Computed values

monoclinic gallium(III) telluride (Cc, No. 9)
functional: r²SCAN+rVV10
average volume per atom: 31 A^3/atom

tetragonal plutonium oxybromide (P4/nmm, No. 129)
functional: r²SCAN+rVV10
average volume per atom: 20 A^3/atom
experimental value: volume 20.41 Å³/atom (diffraction)

orthorhombic Zr4GaC2 (Cmcm, No. 63)
functional: r2SCAN
average volume per atom: 16 A^3/atom

orthorhombic AgAlTeS (I212121, No. 24)
functional: r²SCAN+rVV10
average volume per atom: 25 A^3/atom

Y2VO4(PO4) (I-4m2)
functional: r2SCAN
average volume per atom: 13 A^3/atom

orthorhombic AgSCN (Pnnm)
functional: r2SCAN
average volume per atom: 20 A^3/atom
experimental value: volume 20.16 Å³/atom (diffraction)

triclinic RbY(SeO3)Cl2 (P-1, No. 2)
functional: r2SCAN
average volume per atom: 24 A^3/atom

monoclinic BaBiO2(NO3) (Cm, No. 8)
functional: r2SCAN
average volume per atom: 17 A^3/atom

rammelsbergite (NiAs2) (Pnnm)
functional: r2SCAN
average volume per atom: 16 A^3/atom
experimental value: volume 16.29 Å³/atom (diffraction)

orthorhombic Y4CN (Imma, No. 74)
functional: r2SCAN
average volume per atom: 22 A^3/atom

orthorhombic SrTaO3 (Pnma, No. 62)
functional: r2SCAN
average volume per atom: 13 A^3/atom

orthorhombic Y2MoO5 (Pnma, No. 62)
functional: r²SCAN+U
average volume per atom: 11 A^3/atom

monoclinic AgSc(SO4)2 (C2/m, No. 12)
functional: r2SCAN
average volume per atom: 14 A^3/atom

Ag2HgSnTe2S2 (Fmm2)
functional: r²SCAN+rVV10
average volume per atom: 29 A^3/atom

monoclinic Ca2CuF8 (C2/m, No. 12)
functional: r2SCAN
average volume per atom: 13 A^3/atom

Chevrel phase InMo6S8
functional: r2SCAN
average volume per atom: 19 A^3/atom